{"formula": "cubic SrTiO3", "sg": "Pm-3m", "case": "La substituting for Sr, 25% La", "xc": "PBE", "cell length a [Å]": 3.944, "doped-site bond distance d_avg, averaged over the 12 nearest neighbours [Å]": 2.754, "change in cell volume per atom [%]": 0.422}
{"formula": "K2PPb3", "sg": "R-3m, #166", "xc": "r²SCAN", "average volume per atom [Å³ per atom]": 31.4}
{"formula": "GaInSe2", "sg": "P-3m1, #164", "xc": "PBE+D3(BJ)", "bulk modulus B0 [GPa]": 28}
{"formula": "AsSe3Tl3(11-20) surface", "sg": "R3m, #160", "case": "14.7-Å-thick slab", "xc": "PBEsol", "ionization potential [eV]": 4.64}
{"formula": "BiLi(110) surface", "sg": "P4/mmm, #123", "case": "11.8-Å-thick slab", "xc": "PBE", "remark": "doubtful: it includes the strain energy of another functional's geometry", "surface energy γ [J m-2]": 0.31}
{"formula": "rock-salt LaTe", "sg": "Fm-3m, #225", "case": "Sc_La, on 1 of 16 sublattice sites", "xc": "PBE", "cell length a [Å]": 6.457, "doped-site bond distance d_avg, averaged over the 6 nearest neighbours [Å]": 3.083, "change in cell volume per atom [%]": -1.426}
{"formula": "CrN3Ti2", "sg": "P-3m1, #164", "xc": "PBEsol", "DOS within ~0.4 eV of EF [states/eV per atom]": 0.480, "spin polarisation in the vicinity of the Fermi level [%]": 9.50, "maximum site-projected spin moment [μ_B]": 2.037}
{"formula": "NiPt2Te3", "sg": "C2/m, #12", "xc": "PBE", "remark": "doubtful: it includes the strain energy of another functional's geometry", "formation energy from the elements [eV atom⁻¹]": -0.25}
{"formula": "AlAs3Ga3Sb(010) surface", "sg": "Cm, #8", "case": "10.2-Å-thick slab", "xc": "PBEsol", "surface energy γ [J m-2]": 0.65}
{"formula": "ilmenite CdO3Ti", "sg": "R-3, #148", "xc": "PBEsol", "average volume per atom [Å³ per atom]": 11.8, "lab value": "volume 11.85 Å³/atom (diffraction)"}
{"formula": "cubic InN(110) surface", "case": "14.3-Å-thick slab", "xc": "HSE06", "EA [eV]": 4.93, "lab value": "InN (P63mc): electron affinity 5.8 eV (approximate value)"}
{"formula": "α-SeSn", "case": "two-dimensional structure, 1-layer-thick film", "xc": "LDA", "ionization potential [eV]": 4.63, "lab value": "SeSn (orthorhombic (GeS-type, Pnma)): ionisation energy 4.92 eV ((100) face, XPS secondary cut-off)"}
{"formula": "TiPdSi2", "sg": "P21/m", "xc": "PBE", "separation of the closest pair of atoms [Å]": 2.337}
{"formula": "Zn3Al2S6", "sg": "R3", "xc": "HSE06", "computed maximum gap around the Fermi energy [eV]": 3.815, "computed energy gap between occupied and unoccupied states [eV]": 3.815}
{"formula": "CrN2Ti(110) surface", "sg": "P4/mmm, #123", "case": "4.2-Å-thick slab", "xc": "PBEsol", "surface energy γ [J m-2]": 1.35}
{"formula": "Ge3PtSr", "sg": "I4mm, #107", "case": "V_Pt[0], 25 atoms/cell", "xc": "PBEsol", "mean outward displacement of first-shell atoms from the defect site [Å]": -0.110, "greatest distance moved by any host atom [Å]": 0.141}